crystal & space group & case & functional & result & experiment \\
\hline
YAP (yttrium monoaluminate) & - & - & DFT (PBEsol) & atomic volume 10 A^3/atom & YAlO3 (P63/mmc): volume 12.34 Å³/atom (diffraction) \\
Ca2Ag3Ga4Al & P-4m2 & - & DFT (PBEsol) & DOS near EF (about ±0.4 eV) 0.415 states/eV per atom & - \\
Ag3Al5 & Cm & - & r2SCAN meta-GGA & atomic volume 16 A^3/atom & - \\
Sc2IrPt & Cmmm & neutral Pt vacancy, 32-atom cell, from the pure elements & PET-OMAD-S (machine-learned potential) & defect formation enthalpy ΔHf 2.1 eV & - \\